crystal; symmetry; case; measured; functional; mean atomic volume [Å³/atom]
KAg3Se2; C2/m; -; volume 23.98 Å³/atom (diffraction); r2SCAN; 24.2
CuI2P2Ru2; F-43m; uniaxially strained by -0.5% along [111]; -; PBE; 21.4
HfZrN2; Pmmn; +1% biaxial strain in the (001) plane; -; SevenNet-0 (machine-learned potential); 12.1
CuGaS2; R-3m; -1.5% biaxial strain in the (0001) plane; unstrained CuGaS2 (I-42d): volume 18.75 Å³/atom (diffraction); LDA; 14.8